{"compound": "VIr5", "space_group": "#123", "system": "cell parameters taken from VPt5", "method": "DFT-PBEsol", "density of states within about 0.2 eV of the Fermi level [states/eV per atom]": 0.946}
{"compound": "Ag2CdSiSe2Te2", "space_group": "#42", "method": "rVV10", "density of states within about 0.2 eV of the Fermi level [states/eV per atom]": 0.049}
{"compound": "rhombohedral BiFeO3", "space_group": "R3c", "method": "SCAN+rVV10", "net magnetic moment [μB per atom]": 0.0, "experiment": "BiFeO3 (perovskite): saturation moment per atom 0.01 μB (in a saturating field, 5 K, weak ferromagnetism of canted antiferromagnet, epitaxial film, SQUID magnetometry)"}
{"compound": "Ga2Si2S3O3", "space_group": "#1", "system": "cell parameters taken from Al2Si2S3O3", "method": "DFT-PBEsol", "remark": "without LO-TO splitting", "highest zone-center phonon frequency [cm⁻¹]": 882}
{"compound": "Cu2ZnI4", "space_group": "#121", "system": "[100] axis strained uniaxially by +2%", "method": "DFT-PBEsol", "static dielectric constant": 7}
{"compound": "NiSb2", "space_group": "Fm-3m", "system": "on the lattice of PtSb2", "method": "optB88-vdW", "remark": "without LO-TO splitting", "highest zone-center phonon frequency [cm⁻¹]": 92}
{"compound": "NbV3Pd8", "space_group": "#12", "method": "PET-OMat-S (machine-learned potential)", "lowest optical phonon at the zone centre (negative if imaginary) [cm⁻¹]": 98.38}
{"compound": "Ca2IrZn6", "space_group": "#164", "method": "SOGGA", "remark": "doubtful", "density of states within about 0.2 eV of the Fermi level [states/eV per atom]": 0.328}
{"compound": "Pb2SiGe2", "space_group": "#8", "system": "cell parameters taken from Sn2SiGe2", "method": "DFT-r2SCAN", "density of states within about 0.2 eV of the Fermi level [states/eV per atom]": 0.117}
{"compound": "ordered Al0.25Ga0.75P0.5Sb0.5", "space_group": "#5", "system": "biaxially strained by -2% in the (100) plane", "method": "DFT-PBEsol", "remark": "without LO-TO splitting", "highest zone-center phonon frequency [cm⁻¹]": 432}
{"compound": "ordered ZnS0.2Se0.8", "space_group": "#119", "method": "Stillinger-Weber (force field)", "shear modulus (Hill average) [GPa]": 29.88, "Young's modulus (Hill average) [GPa]": 78.49, "elastic constant C11 [GPa]": 108.1, "elastic constant C12 [GPa]": 45.33, "elastic constant C13 [GPa]": 55.08, "elastic constant C33 [GPa]": 104.3}
{"compound": "BaSrGe2O6", "space_group": "Fm-3m", "method": "DFT-PBEsol", "lowest optical phonon at the zone centre (negative if imaginary) [cm⁻¹]": 71.45}
{"compound": "SnGeSe4", "space_group": "I-4", "method": "DFT-PBEsol", "remark": "doubtful", "lattice thermal conductivity along the c axis at 300 K [W/(m K)]": 1.245}
{"compound": "Y2Sc2Si2N", "space_group": "#139", "system": "cell parameters taken from Y2Sc2Ge2N", "method": "DFT-r2SCAN", "resistivity at 300 K [μΩ cm]": 113}
{"compound": "MnReGa2Si2", "space_group": "#74", "method": "DFT-r2SCAN", "formation energy [eV per atom]": -0.2}
{"compound": "FeC2N2Se2", "space_group": "C2/m", "method": "OFR2", "remark": "not the ground state; doubtful: the run may have ended in a false, metastable or unconverged electronic or spin state", "density of states within about 0.4 eV of the Fermi level [states/eV per atom]": 0.364, "spin polarisation near the Fermi level [%]": -83.13, "largest spin moment on one atom [μB]": 3.421}
{"compound": "Au2HgSiS3Se", "space_group": "Cm", "method": "DFT-r2SCAN", "remark": "without LO-TO splitting", "highest zone-center phonon frequency [cm⁻¹]": 503}
{"compound": "Na2Ba", "space_group": "#194", "method": "DFT-PBEsol", "lattice constant a [Å]": 7.180, "lattice constant c [Å]": 11.72, "density [g/cm³]": 2.327, "mean distance to the nearest neighbour [Å]": 3.760, "experiment": "a = 7.393, c = 11.999 Å (diffraction)"}
{"compound": "HfTi2SiC4", "space_group": "P3m1", "system": "+0.8% biaxial strain in the (0001) plane", "method": "DFT-PBEsol", "remark": "doubtful", "mean electronic relative permittivity": 18.18, "long-wavelength refractive index (mean over directions)": 4.264}
{"compound": "Sr2AsBr", "space_group": "#166", "system": "biaxially strained by +3.6% in the (0001) plane", "method": "TPSS", "energy relative to the unstrained cell [meV/atom]": 16.02, "mean in-plane stress, positive in tension [GPa]": 2.030}
{"compound": "CoMo3", "space_group": "#71", "method": "DFT-PBEsol", "formation energy [eV per atom]": 0.2}
{"compound": "RbTlBa2Br6", "space_group": "R3", "method": "DFT-HSE06", "computed smallest direct gap [eV]": 5.254}
{"compound": "ordered CsK0.5Rb0.5PtC2", "space_group": "#8", "system": "biaxially strained by -2% in the (010) plane", "method": "DFT-r2SCAN", "volume [Å³ per atom]": 27}
{"compound": "Y2Fe2CSi2", "space_group": "#12", "system": "at a pressure of 6 GPa", "method": "DFT-HSE06", "computed band gap [eV]": 0.0, "experiment": "Y2Fe2CSi2 (C2/m) at ambient pressure: band gap 0 eV (a metal, no gap)"}